DFT results

Task: estimate the DFT (r2SCAN) result for Cd4MgSe2Te3 (R3m).
Answer: ΔE_f -0.7 eV/atom

Q: What does DFT (r2SCAN) give for barium strontium copper oxide (BaSrCu3O5) (Amm2, no. 38)?
A: The electronic density of states near the Fermi level (within about 0.4 eV) is 0.262 states/eV per atom, the ω_max(Γ) of the simulation cell is 601.3 1/cm and the mixing enthalpy with respect to Cmmm Sr2Cu3O5 and Cmmm Ba2Cu3O5 is 14.82 meV/atom.

Q: What does DD-PBE0 give for anatase titania (I41/amd, no. 141) (+0.75% axial strain in the [100] direction)?
A: The computed band gap E_g is 3.6 eV.
Experiment gives unstrained TiO2 (anatase, I41/amd) a band gap of 3.2 eV (bulk).

Task: estimate the HISS result for B6Si (R-3m, no. 166) (remark: doubtful).
Answer: computed band gap E_g 0.4 eV
When B6Si (Pnnm) is measured, the band gap is 0.5 eV (approximate).

Task: estimate the PET-OMat-S (machine-learned potential) result for hafnium tantalum niobium carbide (HfTaNbC3) (P-3m1, no. 164).
Answer: ΔE_f -0.8 eV/atom

Q: What does PET-MAD-S 1.6 (machine-learned potential) give for B7P2As3Sb2 (R3m, no. 160) (+3.6% biaxial strain parallel to (11-20), zero out-of-plane strain) (remark: without LO-TO splitting)?
A: The highest optical phonon frequency at Γ is 711 1/cm.

Task: estimate the hybrid DFT (HSE06) result for Ir2B (Pnnm) (remark: without LO-TO splitting).
Answer: highest optical phonon frequency at Γ 639 1/cm

Q: What does DFT (r2SCAN) give for MgSc2Se (R-3m)?
A: The lowest optical phonon frequency at Γ (imaginary shown as negative) is 149.6 1/cm, the ab-plane electron-phonon resistivity at 300 K is 41.03 μΩ cm, the c-axis ρ_e-ph at 300 K is 36.05 μΩ cm, the electron-phonon coupling constant λ is 0.372 and the mean free path l_e of conduction electrons at 300 K is 4.742 nm.

Task: estimate the PBEsol+SOC result for InAl3AsBi3 (Amm2).
Answer: average volume per atom 31 Å³ per atom

Task: estimate the r2SCAN+SOC result for cubic BaOsO3 (at a pressure of 12 GPa).
Answer: computed band gap E_g 0.0 eV
As measured, BaOsO3 (Pm-3m) at ambient pressure has a band gap of 0 eV (a metal, no gap).

Q: What does r2SCAN+D3(BJ) give for yttrium nitride (Y2N) (R-3m, no. 166)?
A: The lowest optical phonon frequency at Γ (imaginary shown as negative) is 33.68 1/cm.

Task: estimate the DFT (r2SCAN) result for Mn2Pb3Se2Te3 (R3m) (remark: not the ground state).
Answer: total magnetic moment per atom 1.0 μ_B/atom

Q: What does HSE12s+SOC give for Ga3BP3As (Amm2) (on the lattice of Ga3BP3Sb)?
A: The computed band gap E_g is 1.5 eV.

Task: estimate the RS-DDH result for MgZn3O4 (Cmmm) (-2.4% uniaxial strain along [100]).
Answer: computed band gap E_g 3.5 eV
In experiments on Mg0.25Zn0.75O (alloy, wurtzite, P63mc), the band gap is 3.8 eV (film, 300 K, optical absorption).

Q: What does TPSS give for Ca2AuIn intermetallic (P4/mmm, no. 123)?
A: The average volume per atom is 26 Å³ per atom.

Q: What does MN15 give for zinc-blende CdSe (F-43m)?
A: The computed lowest direct band-gap energy E_dir is 2.472 eV.
In experiments on it, the band gap is 1.7 eV (zincblende, 300 K).

Task: estimate the rVV10 result for indium gallium sulfide (InGaS3) (Cmc21, no. 36).
Answer: ω_max(Γ) of the simulation cell 360.3 1/cm

Q: What does PET-OMAD-S (machine-learned potential) give for Ta4Au intermetallic (I4/m, no. 87) (biaxial ε_∥ = -1%, (110) plane)?
A: The average volume per atom is 17 Å³ per atom.

Task: estimate the r2SCAN+D3(BJ)-ATM result for potassium hexafluoroiodate(V) (R-3, no. 148).
Answer: lowest optical phonon frequency at Γ (imaginary shown as negative) -98.91 1/cm, mean electronic dielectric constant ε_∞ 2.421, zero-frequency electronic refractive index (directional average) 1.556 and double refraction (n_e − n_o) 0.033

Task: estimate the DFT-PBEsol result for Mg2STe (P3m1, no. 156).
Answer: average volume per atom 28 Å³ per atom

Task: estimate the DFT-PBEsol result for PbZnSeTe (Cc, no. 9) (remark: without LO-TO splitting).
Answer: highest optical phonon frequency at Γ 209 1/cm

Task: estimate the DFT-PBEsol result for Y2Rh intermetallic (R-3m, no. 166) (in the La2Rh lattice).
Answer: electronic density of states near the Fermi level (within about 0.2 eV) 0.872 states/eV per atom and average v_F 3.358 10⁵ m/s

Q: What does hybrid DFT (HSE06) give for Pb2CdS2Te (Cm, no. 8)?
A: The computed band gap E_g is 1.0 eV.

Q: What does DFT (r2SCAN) give for In4AlSb3P2 (Cm, no. 8) (+1% biaxial strain parallel to (001), zero out-of-plane strain)?
A: The total energy per atom referenced to zero strain is 2.267 meV/atom and the average in-plane normal stress (+ tensile, − compressive) is 1.185 GPa.